Crystal & Space group & Case & Method & Remark & Result & experiment \\
\hline
austenite (Fe) & - & -1% strain applied along the [110] axis & DFT-r2SCAN & - & ρ 7.563 g/cc; average nearest-neighbour interatomic distance 2.446 Å; longest Fe bond length in the first coordination shell 2.642 Å; average strain perpendicular to the loading direction 1.243 % & unstrained Fe (γ, fcc, Fm-3m): density 7.65 g/cm³ (high-temperature phase) \\
C$_{2}$H$_{18}$CdN$_{2}$O$_{12}$S$_{2}$ & P$\bar{1}$ & - & B3LYP+SOC & - & calculated band gap 6.68 eV & - \\
FeZn$_{6}$ & Fm$\bar{3}$m & ε$_{biax}$ = +2% in the (111) plane & DFT-PBEsol & - & density of states within about 0.2 eV of the Fermi energy 0.294 states/eV per atom; degree of spin polarisation around E$_{F}$ 33.53 %; magnetocrystalline anisotropy energy (MAE, easy axis positive) 0.002 meV/atom; E$_{MCA}$/V (easy axis positive) 0.025 MJ/m³; orbital magnetic moment μ$_{L}$ of the most magnetic species 0.034 μ_B; strain energy E$_{s}$ 6.917 meV/atom & - \\
NpCl$_{3}$ & P6$_{3}$/m & - & HSE06+SOC & - & magnetic moment per atom 0.92 μB per atom & - \\
Mg2RuFeO6 & R3 & R3 order with 100% unlike pairs & DFT-HSE06 & doubtful: the run may have ended in a false, metastable or unconverged electronic or spin state & largest atomic spin magnetic moment 2.148 μ_B & - \\
Al3Pd2U & P6/mmm, No. 191 & - & WC & not the ground state & density of states within about 0.2 eV of the Fermi energy 1.344 states/eV per atom; degree of spin polarisation around E$_{F}$ 69.48 %; largest atomic spin magnetic moment 1.963 μ_B & ordered moment 0.85 μB (hexagonal, for U) \\
LaSc$_{6}$AlN$_{8}$ & C2/m & - & PET-OMAD-S (machine-learned potential) & - & Hill-averaged shear modulus G$_{H}$ 110.2 GPa; Young's modulus E in the Hill approximation 275.5 GPa; Voigt-Reuss-Hill Poisson ratio ν$_{VRH}$ 0.251; longitudinal sound velocity v$_{l}$ (polycrystalline) 8.269 km s⁻¹; v$_{t}$ (polycrystal) 4.771 km s⁻¹; Debye temperature from elastic wave velocities 693.8 K & - \\
TaNb$_{10}$ & C2/m & - & PET-OMat-S (machine-learned potential) & - & atomic volume 18.3 Å³/atom & - \\
KNaZnCdSbAs & P3m1 & - & DFT-HSE06 & - & photon energy at which the absorption coefficient reaches 10 μm⁻¹ 1.724 eV; power reflection coefficient at 589 nm 29.91 %; refractive index at 589 nm 3.311; Im(ñ) at 589 nm 0.559; refractive index at 193 nm 1.291; Im(ñ) at 193 nm 1.490 & - \\
Ni$_{5}$Cu$_{3}$ & R$\bar{3}$m & - & SevenNet-0 (machine-learned potential) & - & wavenumber of the lowest-lying optical phonon at the Brillouin zone centre (negative if imaginary) 113.6 cm-1 & - \\
Zn$_{5}$HgSe$_{3}$Te$_{3}$ & P3m1 & under an applied pressure of 1 GPa & DFT-r2SCAN & - & calculated band gap 0.77 eV & - \\
CdHg$_{4}$SeTe$_{4}$ & Imm2 & - & DFT-PBEsol & - & bulk modulus B$_{0}$ 43 GPa & - \\
SrGeF6 & R-3 & - & BLYP & - & CBM effective mass 0.67 mₑ & - \\
Cr2Rh2C & R-3m & - & DFT-r2SCAN & - & atomic volume 11.2 Å³/atom & - \\
C$_{5}$N$_{4}$ & R3c & +6.75% shear, axes [1$\bar{1}$00] and [11$\bar{2}$0] & HSE06+D3 & - & calculated lowest direct band-gap energy E$_{dir}$ 7.567 eV; strain energy E$_{s}$ 1.596 meV/atom; τ 0.476 GPa & - \\
In$_{5}$GaNAs$_{5}$ & Cm & - & PET-OMat-S (machine-learned potential) & - & E$_{f}$ -0.12 eV atom⁻¹ & - \\
NaCuSe & P6$_{3}$/mmc & - & DFT-PBEsol & - & bulk modulus B$_{0}$ 43 GPa & - \\
Ta$_{3}$NbW$_{2}$Co$_{2}$ & Pmm2 & - & DFT-r2SCAN & doubtful: a missing or small moment may come from starting with too little spin, or none & atomic volume 15.5 Å³/atom & - \\
TiNi$_{6}$As & P4/mmm & - & SG4 & - & atomic volume 11.2 Å³/atom & - \\
BaTl2Se2O8 & R-3m & - & DFT-r2SCAN & - & atomic volume 17.0 Å³/atom & - \\
Ba$_{2}$UCdO$_{6}$ & Fm$\bar{3}$m & - & DFT-r2SCAN & - & atomic volume 16.2 Å³/atom & - \\
Al4Co5 & I4/mmm & on the lattice of Fe4Co5 & optB88-vdW & - & calculated band gap 0.00 eV & - \\
Na2SiSe3 & P21/c & on the lattice of Ag2SiSe3 & DFT-PBEsol & - & calculated band gap 2.15 eV & - \\
TlInTe & C2/m & - & DFT (LDA) & - & density of states within about 0.2 eV of the Fermi energy 0.142 states/eV per atom & - \\
YPdP & P$\bar{6}$m2 & - & DFT-PBEsol & - & atomic volume 18.4 Å³/atom & - \\
ZnBi2O6 & C2 & - & DFT-r2SCAN & - & density of states within about 0.2 eV of the Fermi energy 0.179 states/eV per atom & - \\
Cd7HgSe7Te & P3m1 & - & Stillinger-Weber (force field) & - & stiffness matrix element C44 25.22 GPa; Voigt-Reuss-Hill Poisson ratio ν$_{VRH}$ 0.274; longitudinal sound velocity v$_{l}$ (polycrystalline) 3.789 km s⁻¹; v$_{t}$ (polycrystal) 2.114 km s⁻¹; Debye temperature from elastic wave velocities 229.5 K & - \\
MoN & P6$_{3}$/mmc & ε$_{biax}$ = -1.5% in the (11$\bar{2}$0) plane & WC & - & density of states within about 0.2 eV of the Fermi energy 0.379 states/eV per atom & - \\
AgAlTe2 & I-42d & at 3 GPa & DFT-HSE06 & - & calculated band gap 2.31 eV & AgAlTe2 (chalcopyrite, I-42d) at ambient pressure: band gap 2.27 eV (direct) \\
ordered Cd$_{0.25}$Mg$_{0.75}$O & R$\bar{3}$m & - & SevenNet-0 (machine-learned potential) & - & atomic volume 10.6 Å³/atom & - \\
C$_{17}$H$_{22}$B$_{10}$ & P$\bar{1}$ & under an applied pressure of 1.5 GPa & rVV10 & doubtful & reciprocal of the direction-averaged inverse hole effective mass 3.046 mₑ & - \\
Ba$_{2}$MoO$_{5}$ & I4mm & - & QSGW & - & calculated lowest direct band-gap energy E$_{dir}$ 6.235 eV & - \\